[DFT-PBEsol] In2GaSb3 (space group I-4m2): lattice parameter along the a axis = 4.511 angstrom, c lattice constant = 19.20 angstrom, volumetric mass density = 5.649 g/cc, average nearest-neighbor distance = 2.746 angstrom
[DFT-PBE] LuNaSSe (space group I4_1md), uniaxial strain ε = +0.5% along [110]: lattice parameter along the a axis = 5.620 angstrom, c lattice constant = 11.70 angstrom, volumetric mass density = 5.553 g/cc, average nearest-neighbor distance = 2.732 angstrom, shortest S–neighbor distance in the first coordination shell = 2.656 angstrom, largest S–ligand distance in the first coordination shell = 2.999 angstrom
[PBE+D3(BJ)] In2SSe2 (space group P3m1), under 3 GPa: lattice parameter along the a axis = 3.863 angstrom, c lattice constant = 8.876 angstrom, volumetric mass density = 6.073 g/cc, average nearest-neighbor distance = 2.639 angstrom
[DFT-PBE] PbGe7 (space group P3m1), +2.4% uniaxial strain along [1-100]: lattice parameter along the a axis = 4.236 angstrom, c lattice constant = 13.83 angstrom, volumetric mass density = 5.613 g/cc, average nearest-neighbor distance = 2.539 angstrom, shortest Pb–neighbor distance in the first coordination shell = 2.691 angstrom, largest Pb–ligand distance in the first coordination shell = 2.766 angstrom
[DFT-PBEsol] SnSi2Ge3 (space group Imm2), -2.4% biaxial strain parallel to (001): lattice parameter along the a axis = 3.945 angstrom, unit-cell edge length b = 11.82 angstrom, c lattice constant = 5.833 angstrom, volumetric mass density = 4.794 g/cc, average nearest-neighbor distance = 2.407 angstrom, shortest Sn–neighbor distance in the first coordination shell = 2.578 angstrom
[DFT-PBE] alpha-quartz silica, -0.5% biaxial strain parallel to (0001): lattice parameter along the a axis = 4.998 angstrom, c lattice constant = 5.524 angstrom, volumetric mass density = 2.505 g/cc, average nearest-neighbor distance = 1.636 angstrom, shortest O–neighbor distance in the first coordination shell = 1.636 angstrom, largest O–ligand distance in the first coordination shell = 1.639 angstrom [expt.: unstrained SiO2 (low quartz (α quartz), P3121): a = 4.913, c = 5.405 Å; unstrained SiO2 (β-quartz (low-temperature form, trigonal), P3121): density = 2.65 g/cm³ (293 K)]
[DFT-PBE] MgSnAs2 (space group R3m), -1.5% uniaxial strain along [0001]: lattice parameter along the a axis = 4.355 angstrom, c lattice constant = 20.75 angstrom, volumetric mass density = 4.281 g/cc, average nearest-neighbor distance = 2.605 angstrom, shortest Sn–neighbor distance in the first coordination shell = 2.567 angstrom, largest Sn–ligand distance in the first coordination shell = 2.754 angstrom
[DFT-PBEsol] Sn2HfTiO6 (space group I4mm): lattice parameter along the a axis = 5.593 angstrom, c lattice constant = 8.438 angstrom, volumetric mass density = 7.043 g/cc, average nearest-neighbor distance = 2.011 angstrom
[DFT-PBE] Li2MgNb2O7 (space group I4/mmm): lattice parameter along the a axis = 3.928 angstrom, c lattice constant = 18.29 angstrom, volumetric mass density = 3.954 g/cc, average nearest-neighbor distance = 2.027 angstrom
[DFT-PBEsol] Si3Ge2Sn (space group P3m1), +2.25% uniaxial strain along [1-100]: lattice parameter along the a axis = 4.091 angstrom, c lattice constant = 19.70 angstrom, volumetric mass density = 4.111 g/cc, average nearest-neighbor distance = 2.434 angstrom, shortest Ge–neighbor distance in the first coordination shell = 2.397 angstrom, largest Ge–ligand distance in the first coordination shell = 2.644 angstrom
[DFT-PBE] Al7As4Sb3 (space group R3m): lattice parameter along the a axis = 4.206 angstrom, c lattice constant = 72.22 angstrom, volumetric mass density = 3.845 g/cc, average nearest-neighbor distance = 2.536 angstrom, shortest Al–neighbor distance in the first coordination shell = 2.486 angstrom, largest Al–ligand distance in the first coordination shell = 2.688 angstrom
[DFT-PBEsol] Cd5HgS3Se3 (space group Cm), +1% biaxial strain in the (001) plane: lattice parameter along the a axis = 15.74 angstrom, unit-cell edge length b = 4.268 angstrom, c lattice constant = 9.934 angstrom, volumetric mass density = 5.659 g/cc, average nearest-neighbor distance = 2.564 angstrom, shortest Se–neighbor distance in the first coordination shell = 2.618 angstrom
[DFT-PBEsol] trechmannite (AgAsS2): lattice parameter along the a axis = 13.74 angstrom, c lattice constant = 9.018 angstrom, volumetric mass density = 5.004 g/cc, average nearest-neighbor distance = 2.339 angstrom [expt.: a = 13.98, c = 9.12 Å (diffraction), density = 4.77 g/cm³ (trechmannite, synthetic, X-ray density)]
[DFT (r2SCAN)] PbSnSTe (space group P4/mmm): lattice parameter along the a axis = 4.416 angstrom, c lattice constant = 6.185 angstrom, volumetric mass density = 6.684 g/cc, average nearest-neighbor distance = 3.092 angstrom, shortest Sn–neighbor distance in the first coordination shell = 3.092 angstrom, largest Sn–ligand distance in the first coordination shell = 3.123 angstrom
[DFT-PBE] Fe3CoNi2 (space group C2/m), -1% uniaxial strain along [001]: lattice parameter along the a axis = 7.831 angstrom, unit-cell edge length b = 3.638 angstrom, c lattice constant = 4.954 angstrom, volumetric mass density = 8.447 g/cc, average nearest-neighbor distance = 2.471 angstrom, shortest Ni–neighbor distance in the first coordination shell = 2.468 angstrom
[DFT-PBE] ordered In0.8Al0.2P (space group Imm2), under 6 GPa: lattice parameter along the a axis = 4.035 angstrom, unit-cell edge length b = 20.19 angstrom, c lattice constant = 5.698 angstrom, volumetric mass density = 4.588 g/cc, average nearest-neighbor distance = 2.434 angstrom, shortest P–neighbor distance in the first coordination shell = 2.329 angstrom
[DFT (r2SCAN)] ordered Mg0.5Zn0.5O (space group P-3m1), uniaxial strain ε = -1.2% along [11-20]: lattice parameter along the a axis = 2.995 angstrom, c lattice constant = 14.71 angstrom, volumetric mass density = 5.344 g/cc, average nearest-neighbor distance = 2.102 angstrom, shortest Mg–neighbor distance in the first coordination shell = 2.086 angstrom, largest Mg–ligand distance in the first coordination shell = 2.123 angstrom
[DFT-PBEsol] FeCd13 (space group C2/m), uniaxial strain ε = +1.5% along [010]: lattice parameter along the a axis = 11.75 angstrom, unit-cell edge length b = 8.539 angstrom, c lattice constant = 5.686 angstrom, volumetric mass density = 8.999 g/cc, average nearest-neighbor distance = 2.856 angstrom, shortest Cd–neighbor distance in the first coordination shell = 2.843 angstrom
[DFT-PBEsol] ordered PdGe0.5Si0.5 (space group Pmn2_1): lattice parameter along the a axis = 3.461 angstrom, unit-cell edge length b = 5.700 angstrom, c lattice constant = 6.157 angstrom, volumetric mass density = 8.573 g/cc, average nearest-neighbor distance = 2.463 angstrom
[DFT-PBEsol] SrZr3O6 (space group R32), under 10 GPa: lattice parameter along the a axis = 5.852 angstrom, c lattice constant = 12.43 angstrom, volumetric mass density = 6.182 g/cc, average nearest-neighbor distance = 2.081 angstrom, shortest O–neighbor distance in the first coordination shell = 2.022 angstrom, largest O–ligand distance in the first coordination shell = 2.200 angstrom
[DFT-PBE] Cd5S2SeTe2 (space group I-4m2), uniaxial strain ε = -1.2% along [001]: lattice parameter along the a axis = 4.467 angstrom, c lattice constant = 30.71 angstrom, volumetric mass density = 5.204 g/cc, average nearest-neighbor distance = 2.684 angstrom, shortest Te–neighbor distance in the first coordination shell = 2.831 angstrom, largest Te–ligand distance in the first coordination shell = 2.832 angstrom
[DFT-PBE] MgZn5O6 (space group Cm), -1.6% biaxial strain parallel to (001): lattice parameter along the a axis = 11.80 angstrom, unit-cell edge length b = 3.241 angstrom, c lattice constant = 7.885 angstrom, volumetric mass density = 5.079 g/cc, average nearest-neighbor distance = 1.988 angstrom, shortest O–neighbor distance in the first coordination shell = 1.968 angstrom
[DFT-PBE] HfWVC3 (space group P-3m1), under 10 GPa: lattice parameter along the a axis = 3.075 angstrom, c lattice constant = 15.08 angstrom, volumetric mass density = 12.09 g/cc, average nearest-neighbor distance = 2.153 angstrom, shortest C–neighbor distance in the first coordination shell = 2.093 angstrom, largest C–ligand distance in the first coordination shell = 2.253 angstrom
[DFT-PBEsol] YAlO3 (space group R-3c), +0.5% biaxial strain in the (0001) plane: lattice parameter along the a axis = 5.283 angstrom, c lattice constant = 12.56 angstrom, volumetric mass density = 5.377 g/cc, average nearest-neighbor distance = 1.962 angstrom, shortest O–neighbor distance in the first coordination shell = 1.894 angstrom, largest O–ligand distance in the first coordination shell = 1.894 angstrom [expt.: unstrained YAlO3 (perovskite, Pnma): density = 5.35 g/cm³ (from unit-cell volume)]